First-principles data

- VW$_{3}$S$_{7}$Se [P3m1], (0001) in-plane biaxial strain of +1%: PBE net moment 0.1 μB per atom
- GaRu$_{2}$P [P2$_{1}$]: PBEsol shortest distance from Ru to its first shell of neighbours 2.299 Å, longest distance from Ru to its first shell of neighbours 2.527 Å
- WCrO6 [P4/mmm], -3% biaxial strain in the (001) plane: r2SCAN net moment 0.0 μB per atom
- AlV$_{6}$SiC$_{4}$ [P$\bar{6}$m2]: PET-OMat-S (machine-learned potential) bulk modulus 199 GPa
- wurtzite InN: HSE06+SOC computed smallest direct gap 0.670 eV [measured: band gap = 0.7 eV (photoluminescence)]
- WNb2 [P-3m1], +1% biaxial strain in the (0001) plane: PBEsol density of states within about 0.2 eV of the Fermi level 0.869 states/eV per atom, energy relative to the unstrained cell 2.310 meV/atom, mean in-plane stress, positive in tension 2.293 GPa
- SnIn$_{8}$SiO$_{16}$ [P$\bar{1}$], under 6 GPa: PBEsol mean electron mass 0.21 electron masses
- TaWS4 [P-6m2]: PBE density of states within about 0.2 eV of the Fermi level 0.386 states/eV per atom
- InGaSeTe [Cm]: RPBE+D3 (remark: doubtful: the gap is so narrow that the bands may be inverted) hole mass (harmonic mean over directions) 0.095 m_e
- CoNiSnSi [P4mm]: LDA mean Fermi velocity 3.536 10⁵ m/s
- CuPt-ordered GaInSb$_{2}$ [R3m], -2.25% biaxial strain in (0001), no Poisson relaxation: PBE (remark: without LO-TO splitting) top optical phonon 205 cm⁻¹
- Cu$_{3}$Al [Pmm2], cell parameters taken from NiCu$_{3}$: rSCAN (remark: doubtful) mean Fermi velocity 8.433 10⁵ m/s
- In3GaAlN5 [Cm]: SevenNet-l3i5 (machine-learned potential) (remark: without LO-TO splitting) top optical phonon 650 cm⁻¹
- PtTe [R-3m], -2% biaxial strain in the (0001) plane: PBE+D3(BJ) density of states within about 0.2 eV of the Fermi level 0.481 states/eV per atom, mean Fermi velocity 8.135 10⁵ m/s, energy relative to the unstrained cell 8.346 meV/atom, mean in-plane stress, positive in tension -2.919 GPa
- ZnO [R$\bar{3}$m], cell parameters taken from NiO: PBEsol mean distance to the nearest neighbour 2.060 Å, mean distance from the Zn site to its 6 nearest neighbours 2.060 Å
- Nb$_{2}$Ta$_{3}$C$_{5}$ [C2/m], (001) in-plane biaxial strain of -2.4%: PBE lattice constant a 10.27 Å, lattice constant b 3.090 Å, lattice constant c 7.838 Å, density 12.06 g/cm³, mean distance to the nearest neighbour 2.195 Å, shortest distance from C to its first shell of neighbours 2.191 Å
- LaMgKH$_{6}$ [P3m1]: MACE-MPA-0 (machine-learned potential) volume 12 Å³ per atom
- PTeAsSe$_{2}$, ultrathin sheet: r2SCAN (remark: doubtful: the gap is so narrow that the bands may be crossed or inverted) computed smallest direct gap 0.451 eV
- Ti$_{2}$SiGe [Pmmm], +3% biaxial strain in (001), no Poisson relaxation: PBE+SOC computed band gap 0.0 eV
- Al$_{2}$NiTi [I4/mmm], uniaxially strained by +3% along [001]: PBE net moment 0.3 μB per atom
- TiSnBa$_{2}$O$_{6}$ [Fm$\bar{3}$m]: PBE density 6.508 g/cm³, mean distance to the nearest neighbour 2.184 Å, lattice constant a 8.185 Å, shortest distance from Sn to another atom 2.099 Å
- Zr$_{3}$HfO$_{8}$ [C2/c]: PBEsol energy of formation -3.6 eV per atom
- alpha-AlLiO$_{2}$ [R$\bar{3}$m]: PBEsol lowest optical phonon at the zone centre (negative if imaginary) 256.7 cm⁻¹
- ZnCa$_{4}$O$_{5}$ [I4/mmm], uniaxially strained by +1.6% along [001]: PET-OMat-S (machine-learned potential) volume 14 Å³ per atom